1. TiSn2SSe5 (P3m1), on the lattice of HfSn2SSe5: GW (G₀W₀@PBE) calculated band gap 1.02 eV
2. Y2ZnSnO6 (No. 12), on the lattice of Y2ZnPtO6: DFT (r2SCAN) calculated band gap 3.49 eV
3. Gd2CN2O2 (No. 164), +0.75% biaxial strain in the (0001) plane: MS1 calculated band gap 3.78 eV
4. GeIF3 (No. 36), at 3 GPa: r2SCAN0 calculated band gap 5.02 eV
5. AlB4N5 (No. 119), -1.5% biaxial strain in the (100) plane: hybrid DFT (HSE06) calculated band gap 4.57 eV
6. VMo3B4 (No. 2): hybrid DFT (HSE06) calculated band gap 0.00 eV
7. rubidium monouranate (Rb2UO4) (No. 65): DFT (PBEsol) calculated band gap 2.02 eV
8. Cu2MnSn (No. 225), spins up-up-down-down: DFT (PBEsol) calculated band gap 0.00 eV
9. MgIr8 (I4/mmm): SCAN+rVV10 calculated band gap 0.00 eV
10. tellurium (Te) (No. 152), +3.6% shear strain between [11-20] and [1-100]: DFT (LDA) calculated band gap 0.38 eV [experiment: unstrained Te (hexagonal, P3121): band gap 0.33 eV]
11. wurtzite-stannite copper cadmium germanium sulfide (No. 31), +1.6% uniaxial strain along [001], other dimensions held: sX-LDA calculated band gap 1.75 eV [experiment: unstrained Cu2CdGeS4 (orthorhombic wurtzite-like, Pmn21): band gap 2.05 eV (quoted from earlier experiment)]
12. TeAsCl (No. 12): MGGAC calculated band gap 0.64 eV
13. Pb2FeMoO6 (No. 87): WC calculated band gap 0.00 eV
14. Cu2HgAl2S5 (No. 8): hybrid DFT (HSE06) calculated band gap 1.68 eV
15. MnPdSeS3 (No. 8): rSCAN calculated band gap 0.00 eV
16. Fe3CoAl4 (No. 123), at 8 GPa: rMS-RPBEl calculated band gap 0.00 eV
17. C9H7As3 (No. 2), at 1 GPa: rVV10 calculated band gap 0.62 eV
18. Fe7Al (No. 139), +3.6% biaxial strain in the (001) plane: DFT (LDA) calculated band gap 0.00 eV
19. Zr6N (No. 162), -1% uniaxial strain along [11-20]: DFT (r2SCAN) calculated band gap 0.00 eV
20. K3BiAs6Se12 (No. 147), +2% uniaxial strain along [1-100]: r2SCANh calculated band gap 2.17 eV
21. C18H12P4 (No. 2), at 3 GPa: rVV10 (remark: doubtful: the cell isn't fully relaxed) calculated band gap 0.16 eV
22. PbH3Br (No. 36), at 5 GPa: DD-r2SCANH calculated band gap 4.46 eV
23. CoNi2Zn (P4/mmm): hybrid DFT (HSE06) calculated band gap 0.00 eV
24. Rb2NaNF6 (No. 225), on the lattice of Cs2NaNF6: CAM-B3LYP calculated band gap 7.12 eV